Pt<sub>5</sub>Pb in Cmmm, cell parameters taken from Pt<sub>5</sub>Ga; GGA-PBEsol; density of states within about 0.2 eV of the Fermi level 0.841 states/eV per atom
Cu<sub>2</sub>CdSiSTe<sub>3</sub> in Cm; PET-OMat-S (machine-learned potential); volume 26.1 Å³ per atom
IrAl<sub>5</sub> in Pmmm; GGA-PBEsol (remark: without LO-TO splitting); highest zone-center phonon 401 cm⁻¹
Pb<sub>3</sub>SnTe<sub>4</sub> in Cmmm; GGA-PBEsol; volume 32.9 Å³ per atom
Hg<sub>4</sub>BeSeTe<sub>4</sub> in R3m; N12 (remark: without LO-TO splitting); highest zone-center phonon 444 cm⁻¹
TaMoSe2Te2 in P3m1, -1.6% biaxial strain in the (0001) plane; r2SCAN+rVV10; density of states within about 0.2 eV of the Fermi level 0.477 states/eV per atom; energy relative to the unstrained cell 7.400 meV/atom; mean in-plane stress, positive in tension -3.092 GPa
rocksalt magnesium monosulfide; GGA-PBEsol; volume 17.4 Å³ per atom; vs experimental value: volume = 17.61 Å³/atom (diffraction)
η-trimanganese dinitride, (001) in-plane biaxial strain of -1.5%; TM; magnetic moment 0.00 μB per atom
Pb<sub>2</sub>SbI in R-3m; PET-OMAD-S (machine-learned potential); elastic constant C44 23.71 GPa; Poisson's ratio (Hill average) 0.325; longitudinal speed of sound in a polycrystal 2.534 km/s; transverse speed of sound in a polycrystal 1.289 km/s; elastic Debye temperature 132.0 K
TiPtSi in F-43m, (110) in-plane biaxial strain of +2%; r²SCAN; calculated band gap 0.91 eV
A15 Mo<sub>3</sub>Al; WC; formation energy -0.23 eV per atom
InGa<sub>2</sub>AlP<sub>4</sub> in I-4; r²SCAN; volume 21.5 Å³ per atom
CaSiTeO6 in P-6c2, +3% uniaxial strain along [0001]; HSE; calculated band gap 5.42 eV
Lu<sub>2</sub>BiSbO<sub>8</sub> in C2; revPBE0+SOC; volume 12.5 Å³ per atom
Sc<sub>3</sub>GaN<sub>4</sub> in I4/mmm; r²SCAN; volume 11.0 Å³ per atom
LaIr2Al2B in P4/mmm; HSE (remark: doubtful: it includes the strain energy of another functional's geometry); formation energy -0.83 eV per atom
SrRuTeO6 in P312, at 10 GPa; GGA-PBEsol; largest spin moment on one atom 1.206 μB
CdSn2Se2Te in P3m1, +3% biaxial strain in the (0001) plane; r²SCAN (remark: without LO-TO splitting); highest zone-center phonon 142 cm⁻¹
AgCuIn<sub>2</sub>Bi<sub>2</sub> in F222; optB88-vdW; density of states within about 0.2 eV of the Fermi level 0.418 states/eV per atom
Mg<sub>2</sub>Cd<sub>2</sub>HgTe<sub>5</sub> in R3m; GGA-PBEsol; electron effective mass 0.06 electron masses
ZnSnAs2 in R3m; vdW-DF-cx; volume 25.7 Å³ per atom; vs experimental value: ZnSnAs2 (I-42d): volume = 25.04 Å³/atom (diffraction)
TaMoCN in Pmn2<sub>1</sub>; GGA-PBEsol; lowest optical phonon at the zone centre (negative if imaginary) 138.6 cm⁻¹; electron-phonon coupling constant λ 0.571; electrons' mean free path at 300 K 3.993 nm
CuGaCl<sub>4</sub> in I-4, (001) in-plane biaxial strain of +1%; GGA-PBEsol; lowest optical phonon at the zone centre (negative if imaginary) 51.61 cm⁻¹; mean electronic relative permittivity 3.358; long-wavelength refractive index (mean over directions) 1.832; birefringence (extraordinary less ordinary index) 0.076
BaSnWO6 in P312, on the lattice of SrSnWO6; r²SCAN; lowest optical phonon at the zone centre (negative if imaginary) 66.93 cm⁻¹; mean electronic relative permittivity 3.934; long-wavelength refractive index (mean over directions) 1.983; birefringence (extraordinary less ordinary index) -0.224